Computed values

formula; space group; system; theory; remark; result; experiment
Ga2AlB2P5; R3m, rhombohedral; +2% uniaxial strain along [0001]; HSE06 hybrid DFT; -; calculated band gap 1.38 eV; -
rhombohedral lanthanum iron oxide; -; -2% uniaxial strain along [11-20]; PBEsol+DMFT; -; "largest lasting moment of a d shell in the paramagnet 4.630 μB; largest instantaneous moment of a d shell 4.663 μB"; -
Ta7Ru; Im-3m, cubic; -; DFT (PBEsol); -; "density of states within about 0.2 eV of the Fermi level 1.104 states/eV per atom; shear modulus (Hill average) 52.79 GPa; Young's modulus (Hill average) 146.7 GPa; elastic constant C11 304.3 GPa; elastic constant C12 178.4 GPa; elastic constant C44 46.91 GPa"; -
Ti3Ni; Pm-3n, cubic; -; EAM (force field); -; volume 16.2 Å³/atom; -
NaCa2Fe2N3; Cc, monoclinic; -; PET-OMat-S (machine-learned potential); -; bulk modulus 64 GPa; -
NbPt3; Pm-3m, cubic; +1.5% uniaxial strain along [001]; HSE06 hybrid DFT; -; "density of states within about 0.2 eV of the Fermi level 1.082 states/eV per atom; mean Fermi velocity 3.072 10⁵ m/s"; -
Ti3TaC3; Cmcm, orthorhombic; +1.6% biaxial strain in the (010) plane, other dimensions held; mBEEF; -; density of states within about 0.4 eV of the Fermi level 0.366 states/eV per atom; -
InGaSSe2; P3m1, trigonal; -; rev-vdW-DF2; -; density of states within about 0.2 eV of the Fermi level 0.225 states/eV per atom; -
SnHfMoS6; P3m1, trigonal; -; r²SCAN+rVV10; -; calculated band gap 0.00 eV; -
WAu5; P-62m, hexagonal; +2.4% biaxial strain in the (0001) plane; vdW-DF; -; "density of states within about 0.2 eV of the Fermi level 0.644 states/eV per atom; energy relative to the unstrained cell 13.28 meV/atom; mean in-plane stress, positive in tension 4.447 GPa"; -
Ta8Li; I4/mmm, tetragonal; -; r2SCAN meta-GGA; -; calculated band gap 0.00 eV; -
Ti2Co; I4/mmm, tetragonal; -1.2% uniaxial strain along [110]; HSE06 hybrid DFT; -; volume 14.7 Å³/atom; unstrained Ti2Co (Fd-3m): volume = 12.70 Å³/atom (diffraction)
Mn7Ni; Im-3m, cubic; -; DFT (PBEsol); -; formation energy 0.13 eV/atom; -
WIr2Co; Amm2, orthorhombic; -; MACE-MPA-0 (machine-learned potential); -; "shear modulus (Hill average) 189.2 GPa; Young's modulus (Hill average) 483.1 GPa; energy relative to the Cmcm structure 16.11 meV/atom; Poisson's ratio (Hill average) 0.276; longitudinal speed of sound in a polycrystal 5.701 km/s; transverse speed of sound in a polycrystal 3.170 km/s"; -
MnSO4; Cmcm; -1.2% biaxial strain in the (001) plane; PET-OMat-S (machine-learned potential); -; lowest optical phonon at the zone centre (negative if imaginary) 83.95 cm⁻¹; -
Co5PdAl6; Cmmm, orthorhombic; -; DFT (PBEsol); -; formation energy -0.64 eV/atom; -
FeO; P63/mmc; spins up-up-down; MS-PBEl; doubtful: the cells may be in different spin or electronic states, so their differences needn't come from the stated change; "density of states within about 0.4 eV of the Fermi level 0.461 states/eV per atom; spin polarisation near the Fermi level -39.60 %; energy relative to the parallel start 3.623 meV per Fe atom"; -
In7AlSb8; Amm2, orthorhombic; -; PET-OMat-S (machine-learned potential); -; elastic Debye temperature 185.7 K; -
Sn8GaN4; I4/m, tetragonal; -; DFT (PBEsol); -; calculated band gap 0.00 eV; -
Sn3Si3N8; R3, rhombohedral; -; PET-OMat-S (machine-learned potential); -; "elastic constant C44 71.94 GPa; Poisson's ratio (Hill average) 0.296; Vickers hardness (empirical estimate) 12.16 GPa; longitudinal speed of sound in a polycrystal 7.279 km/s; transverse speed of sound in a polycrystal 3.914 km/s; elastic Debye temperature 561.2 K"; -
YSc2In2N5; R3m; -; DFT (PBEsol); -; volume 12.3 Å³/atom; -
V2PtPdGa2; P-6m2, hexagonal; -; OFR2; "not the ground state; doubtful"; density of states within about 0.2 eV of the Fermi level 0.893 states/eV per atom; -
ScV2; P6/mmm, hexagonal; +2% biaxial strain in the (0001) plane; PBEsol+DMFT; -; "largest lasting moment of a d shell in the paramagnet 0.385 μB; largest instantaneous moment of a d shell 2.015 μB; mass enhancement of the quasiparticles 1.373"; -
VMnFeGa; F-43m, cubic; +1.2% uniaxial strain along [111]; PET-OMat-S (machine-learned potential); -; "energy relative to the unstrained cell 1.485 meV/atom; uniaxial stress, positive in tension 3.313 GPa"; -